Calculated properties

r2SCAN meta-GGA gives FePt2O6 (P-31m) a slope of ln(magnetic moment) vs. ln(volume) of 0.29 and a bulk modulus under hydrostatic loading of 184 GPa.

r2SCAN+SOC predicts that Fr2ScInF6 (Fm-3m) has an electronic band gap at the r2SCAN+SOC level of 4.35 eV.

HSE06 hybrid DFT gives HoAgZrS4 (Imma, no. 74) (remark: 4f levels left out) a theoretical direct gap E_g^dir of 1.43 eV.

r2SCAN meta-GGA gives RbKTcF6 (P-31c, no. 163) a size of the K NMR quadrupolar coupling C_Q of 4.75 MHz, a highest nuclear quadrupole resonance frequency of potassium of 2.37 MHz, a V_zz at the Tc nucleus of 1.40 ×10²¹ V/m², an EFG asymmetry (Tc) of 0.00, a size of the Tc NMR quadrupolar coupling C_Q of 4.36 MHz and a highest nuclear quadrupole resonance frequency of technetium of 0.727 MHz.

r2SCAN meta-GGA predicts that Mn6ZnGe6 (P6/mmm, no. 191) has a number of electrons in occupied 4p states per Ge atom of 3.0 and a band center ε_4p − E_F of occupied Ge states of -3.76 eV.

r2SCAN meta-GGA gives SrMg11 (I41/amd) an ω_p of 3.38 eV, a square root of the mean-square Fermi velocity of 6.00 ×10⁵ m/s, an electrical resistivity times electron MFP of 28.1 ×10⁻¹⁶ Ω m², a minimum plasma energy ħω_p of 3.14 eV, a max. plasma freq. of 3.49 eV and a ρλ product along the best axis of 26.4 ×10⁻¹⁶ Ω m².

As measured, CaCO3 (Pnma) has a volume of 11.35 Å³/atom (diffraction). r2SCAN meta-GGA gives calcium carbonate (Pnma, no. 62) a cell volume per atom of 12.4 Å^3/atom.

r2SCAN+rVV10 gives C13H7Cl2FO2 (P21, no. 4) a V_zz at the F nucleus of 27.9 ×10²¹ V/m² and an EFG asymmetry (F) of 0.25.

Measurements on Sm3Fe5O12 (Ia-3d) find a density of 6.23 g/cm³ (garnet, X-ray density). r2SCAN+U gives Sm3Fe5O12 (Ia-3d, no. 230) a modulus of rigidity (G) of 75.6 GPa, a Young's modulus E of 197 GPa, a Poisson ratio (ν) of 0.30, a density ρ of 6.21 g/cm3, a bulk modulus under hydrostatic loading of 164 GPa and an elastic anisotropy index Aᵁ of 0.01.

r2SCAN+rVV10 predicts that Na2BeGeTe4 (I-4, no. 82) has an E_above_hull of 45 meV per atom, a cohesive energy (E_coh) of 3.08 eV per atom, a density ρ of 4.36 g/cm3 and an E_form (SOC) of -0.548 eV per atom.

r2SCAN meta-GGA predicts that Na2U2O7 (C2/m) has an electron band mass of 16.00 m_0.

r2SCAN+rVV10 gives Tl2PaBr6 (P21/c, no. 14) a mean Bader effective charge Q_B of Tl of 0.71 e, a mean Bader effective charge Q_B of Pa of 2.30 e and a mean Bader effective charge Q_B of Br of -0.62 e.